r²SCAN predicts that CsNa2SbSe2S2 [Fmm2, #42] has a volume of 32 Å³/atom.
SCAN predicts that TaMoCo6 [P-6m2, #187] (remark: doubtful: it includes the strain energy of another functional's geometry) has a formation energy per atom of 0.0 eV atom⁻¹.
PBEsol predicts that BeInAlSeS3 [P1, #1] has a ⟨ε∞⟩ of 6.083 and a long-wavelength refractive index n∞ averaged over polarisation directions of 2.466.
HSE06 predicts that ZnAs2 [I4122] has a computed smallest valence-to-conduction band gap at the same k-point of 1.521 eV. Experimentally, ZnAs2 (P21/c) has a band gap of 0.92 eV.
HSE06 predicts that AgGaGeSe4 [I-4, #82] has a computed smallest valence-to-conduction band gap at the same k-point of 2.250 eV, a mh* (harmonic average over directions) of 1.117 m_e, a Hill shear modulus of 18.70 GPa, a Young's modulus (Voigt–Reuss–Hill average) of 47.03 GPa, an elastic stiffness c11 of 48.12 GPa and an elastic stiffness c12 of 17.89 GPa. In the lab, Ag0.5Ga0.5Ge0.5Se2 (alloy, I-42d) shows a band gap of 2.01 eV (UV-Vis diffuse reflectance).
PBEsol predicts that TlKHgTe [F-43m] has a K0 of 23 GPa.
PET-OMat-S (machine-learned potential) predicts that ordered Zn0.25Hg0.75S [P-43m, #215] has an isotropic average of the lattice thermal conductivity tensor at 300 K of 1.030 W/m-K and an average lattice thermal conductivity of the isotopically pure crystal at 300 K of 1.035 W/m-K.
PBEsol gives Cd2Si2P3As [C2] a volume of 22 Å³/atom.
r²SCANh predicts that ordered In0.25Ga0.75Sb [Pmm2, #25] has a computed bandgap of 0.7 eV. In the lab, In0.25Ga0.75Sb (alloy, F-43m) shows a band gap of 0.5 eV (polycrystal, 300 K, electrical and optical).
PET-OMAD-S (machine-learned potential) predicts that low quartz (SiO2) has an elastic stiffness c44 of 53.76 GPa, a Poisson's ratio (Hill) of 0.071, a speed of sound (longitudinal, polycrystalline) of 5.857 km s⁻¹, a polycrystalline transverse sound velocity of 3.980 km s⁻¹ and a Debye temperature from elastic constants of 551.1 K. Measurements on it find a C44 of 58.2 GPa (quartz, trigonal, single crystal, 298 K), a Poisson's ratio of 0.082 (trigonal, polycrystal, 293 K, isotropic average from single-crystal data), a longitudinal speed of sound of 6.048 km/s (295 K, Voigt-Reuss-Hill average of measured elastic constants), a transverse speed of sound of 4.09 km/s (295 K, Voigt-Reuss-Hill average of measured elastic constants) and a Debye temperature of 572 K (alpha-quartz, single crystal, 298 K, from elastic constants).
PBEsol predicts that TaNbW2BC [P1, #1] has a mean density of states in a window of roughly ±0.4 eV centred on EF of 0.378 states/eV per atom, a Hill shear modulus of 152.1 GPa, a Young's modulus (Voigt–Reuss–Hill average) of 384.7 GPa, a maximum phonon frequency at Γ (simulation cell) of 748.0 cm⁻¹, a formation energy referenced to the Pm phases of TaNbW2C2 and TaNbW2B2 of -15.88 meV/atom and a Poisson's ratio (Hill) of 0.265.
LDA predicts that Ti2NbAu [P4/mmm] (remark: doubtful: it includes the strain energy of another functional's geometry) has a formation energy per atom of -0.3 eV atom⁻¹.
MACE-MPA-0 (machine-learned potential) gives CaCo2Si2N [I4/mmm] (remark: without LO-TO splitting) a top zone-centre optical mode of 716 cm⁻¹.
HSE06 gives ordered BaS0.5Te0.5 [R-3m, #166] a computed smallest valence-to-conduction band gap at the same k-point of 2.725 eV.
optB86b-vdW gives Ag2ZnSnS4 [I-42m, #121] ((001) plane strained biaxially by +1%) a volume of 23 Å³/atom.
r²SCAN gives YSc3Cu4 [P4/mmm, #123] a volume of 18 Å³/atom.